With r2SCAN, we obtain for the Fe-Rh-Cd compound FeRh2Cd (P4/mmm, No. 123) a magnetic moment of 1.15 Bohr magnetons per atom. With r2SCAN, we obtain for Ba2Ni2Hg (Cmmm) (remark: the magnetic order is undecided) a maximum on-site magnetic moment of 0.36 Bohr magnetons, a volume magnetization μ0M of 0.00 T, a spin polarization ratio at the Fermi energy (absolute value) of 0.00 % and a ferromagnetic stabilization energy relative to the lowest competing magnetic order of -1 meV per magnetic atom. With r2SCAN, we obtain for a V_N^{0} center in Hf4MoC3N2 (R-3m, No. 166) (N-rich regime) a formation energy of 3.43 eV. With RPBE, we obtain for the (0001) surface of Nb-Zn compound Nb6Zn7 (R-3m, No. 166) (remark: on the Nb side of (0001), with the saddle 0.95 eV below the gas) a RPBE activation energy for CO dissociation from the gas phase of 0.00 eV. Calculations on La11Y12SbO24(O2)12 (Cm) with r2SCAN yield a modulus of rigidity of 56 GPa and a tensile modulus of 147 GPa. With r2SCAN+rVV10, we obtain for the (010) surface of Sn4(CO3)Br6·H2O (P21/m) a χ (semilocal DFT) of 3.55 eV and an E_vac − E_VBM (semilocal DFT) of 6.40 eV. With r2SCAN, we obtain for MgAl2GeN4 (I-42m, No. 121) a r2SCAN electronic dielectric constant of 4.48. With r2SCAN, we obtain for SrLaIn (P63/mmc) a magnetic moment of 0.00 Bohr magnetons per atom. Calculations on the Cu-Au-In compound Cu3AuIn (Pnma, No. 62) with r2SCAN yield an incompressibility of 124 GPa. With HSE06, we obtain for Mg2SnF6 (P-31m) a calculated smallest valence-to-conduction band separation at the same k-point of 5.73 eV, a density of 3.77 g/cc and an energy relative to competing phases of 50 meV atom⁻¹. Calculations on barium germanide (BaGe) (Pnma, No. 62) with r2SCAN+rVV10 yield a volume of 32.0 Å3/atom. In experiments on BaGe (Cmcm), the volume is 32.45 Å³/atom (diffraction). With PBEsol, we obtain for Pd7B3 (P63mc) a volume of 12.0 Å3/atom. With optB86b-vdW, we obtain for 1T'-TaTe2 (C2/m, No. 12) a volume of 26.3 Å3/atom. When it is measured, the volume is 26.32 Å³/atom (diffraction). With r2SCAN+rVV10, we obtain for ZnGa3ON3 (P3m1, No. 156) a density of 6.06 g/cc, an energy relative to competing phases of 5 meV atom⁻¹ and a cohesive energy per atom of 4.45 eV atom⁻¹. Calculations on interstitial Na in wolframite-type MgMoO4 (P2/c) with the study of a defect (r2SCAN, against HSE06's band edges, with one trapped carrier's self-interaction removed) yield an energy to form the interstitial from its elemental reservoir at a mid-gap Fermi level of -1.58 eV. Calculations on the Ta-Pd compound TaPd2 (Immm, No. 71) with r2SCAN yield a formation energy from the elements of -0.46 eV atom⁻¹. Calculations on zirconium boride (Zr3B4) (Immm, No. 71) with r2SCAN yield an incompressibility of 197 GPa. Calculations on scandium hafnium nitride (ScHf4N5) (R-3m, No. 166) with r2SCAN yield a density of 11.93 g/cc, an energy relative to competing phases of 22 meV atom⁻¹, a cohesive energy per atom of 7.32 eV atom⁻¹ and a density of states at the Fermi level of 0.28 per eV per atom. Calculations on a F_i center in barium strontium oxide (BaSrO2) (R-3m, No. 166) with the study of a defect in DD-RSH-CAM (on r2SCAN's structures) yield a DD-RSH-CAM acceptor transition level of the defect relative to the valence band maximum of 2.32 eV and a depth of the deepest CTL from the closest band edge (DD-RSH-CAM functional) of 2.32 eV. Calculations on an Ag5SbS4(112) slab (Cmc21, No. 36) with r2SCAN+rVV10 yield a surface energy γ of 0.53 J m-2. Calculations on luzonite-type Ga3AlAs4 with r2SCAN yield a fixed-lattice temperature coefficient of the bandgap dE_g/dT around 300 K using r2SCAN phonons of -0.288 meV/K. Calculations on a N_i center in alpha-As2Se3 with a hydrogen-like model (on r2SCAN+rVV10's band mass) (remark: a hydrogen-like estimate) yield a DD-RSH-CAM acceptor transition level of the defect relative to the valence band maximum of 0.08 eV. With DD-RSH-CAM, as a correction to r2SCAN, we obtain for the (100) surface of Ga2AlN3 (Cmc21) an ionisation energy of the most stable surface (DD-RSH-CAM) of 7.03 eV and a DD-RSH-CAM electron affinity of 2.43 eV. Calculations on barium gallium selenide (BaGa2Se4) (Cccm, No. 66) with DD-r2SCANH with spin-orbit coupling yield a difference between the lowest direct and fundamental band gaps (E_dir − Eg) in DD-r2SCANH of 0.24 eV. Calculations on the (210) surface of TaFeSi (Pnma) (slab: large) with r2SCAN yield a r2SCAN Ead(OH) of -1.183 eV. Calculations on orthorhombic perovskite YInO3 with HSE06 yield a calculated smallest valence-to-conduction band separation at the same k-point of 4.34 eV. Calculations on indium sulfide (InS) (Pnnm, No. 58) with an optimally tuned hybrid (PBE-based) yield a short-range HFX fraction αSR (tuned) of 24.1 % and a spread of the WF selected for tuning of 2.66 Å². With band alignment in G0W0 (on r2SCAN's bands), we obtain for a C(011) slab (Immm, No. 71) an E_vac − E_VBM (G0W0, lowest-energy surface) of 6.07 eV and a G0W0 electron affinity of 4.30 eV. In experiments on C (diamond, Fd-3m), the electron affinity is -1.3 eV (single crystal, hydrogen-terminated surface, not bare). In experiments on C60 (fullerite, Fm-3m), the ionisation energy is 6.1 eV (UPS and inverse photoemission). Calculations on calcium copper phosphide (CaCu4P2) (R-3m, No. 166) with r2SCAN yield a formation energy from the elements of -0.48 eV atom⁻¹. With r2SCAN, we obtain for a β-Ta(310) slab (P42/mnm, No. 136) an electron work function of 4.07 eV. Experiment gives Ta (phase not stated) a work function of 4.25 eV (capacitor top electrode material). Calculations on titanium vanadium carbide (Ti5VC3) (C2/m, No. 12) with r2SCAN yield a modulus of rigidity of 67 GPa and a tensile modulus of 172 GPa. With G0W0 from r2SCAN, we obtain for calcium lutetium oxide (CaLu2O4) (Pnma, No. 62) a calculated electronic energy gap Eg in the G0W0 approximation of 6.16 eV.